r²SCAN gives orthorhombic Cs2PbO3 [#63] an enthalpy of formation of -1.4 eV per atom.
Experiment gives Si3N4 (P63) a formation enthalpy of -828 kJ/mol, or -1.226 eV/atom (powder, 298.15 K, fluorine combustion calorimetry). GGA-PBEsol gives willemite-II Si3N4 an enthalpy of formation of -1.2 eV per atom.
GGA-PBEsol predicts that monoclinic Ga2AlBP4 [#8] has an enthalpy of formation of -0.3 eV per atom.
PBEsol+D3(BJ) predicts that Ga4Al2N3Sb3 [Cm] (remark: doubtful: it includes the strain energy of another functional's geometry) has an enthalpy of formation of -0.2 eV per atom.
GGA-PBEsol predicts that orthorhombic ScTaAlAs [#59] has an enthalpy of formation of -0.3 eV per atom.
GGA-PBEsol gives trigonal Zn6SeS2Te3 [#157] an enthalpy of formation of -0.5 eV per atom.
PBE+U gives K4Cu3FeF12 [Amm2] an enthalpy of formation of -2.5 eV per atom.
PET-MAD-S 1.6 (machine-learned potential) predicts that tetragonal Rb2Sn2H5Br [#123] has an enthalpy of formation of -0.1 eV per atom.
LDA predicts that trigonal W3TiS7Se [#156] (remark: doubtful: it includes the strain energy of another functional's geometry) has an enthalpy of formation of -1.2 eV per atom.
GGA-PBE gives tetragonal InSi2TaO8 [#119] an enthalpy of formation of -2.5 eV per atom.
r²SCAN gives tetragonal InGaAl2P4 [#115] an enthalpy of formation of -0.6 eV per atom.
PBE+U gives monoclinic Mn2FeTa2O8 [#15] an enthalpy of formation of -2.7 eV per atom.
PBE+D3(BJ) gives monoclinic Sc4SeTe5 [#8] an enthalpy of formation of -1.2 eV per atom.
GGA-PBEsol predicts that orthorhombic LiMgP [#62] has an enthalpy of formation of -0.8 eV per atom.
r²SCAN gives hexagonal InBGe [#194] an enthalpy of formation of 0.4 eV per atom.
PET-MAD-S 1.6 (machine-learned potential) gives orthorhombic YSc2In2N5 [#44] an enthalpy of formation of -1.2 eV per atom.
PET-OMat-S (machine-learned potential) gives monoclinic W3Ag [#10] an enthalpy of formation of 0.5 eV per atom.
GGA-PBE predicts that tetragonal InAl2 [#139] (remark: doubtful: it includes the strain energy of another functional's geometry) has an enthalpy of formation of 0.1 eV per atom.
GGA-PBEsol predicts that cubic LaYTi2Se6 [#225] has an enthalpy of formation of -1.2 eV per atom.
SCAN predicts that monoclinic HfGe2SiO8 [#12] (remark: doubtful: it includes the strain energy of another functional's geometry) has an enthalpy of formation of -2.6 eV per atom.
GGA-PBE predicts that trigonal MnPtTe2 [#164] has an enthalpy of formation of -0.1 eV per atom.
LDA gives LiNbS2 [P-3m1] (remark: doubtful: it includes the strain energy of another functional's geometry) an enthalpy of formation of -1.2 eV per atom.
GGA-PBEsol predicts that Pb4HfO6 [R-3c] (remark: doubtful: it includes the strain energy of another functional's geometry) has an enthalpy of formation of -1.7 eV per atom.
PET-OMat-S (machine-learned potential) predicts that rhombohedral Cs4HfGeCl12 [#166] has an enthalpy of formation of -1.9 eV per atom.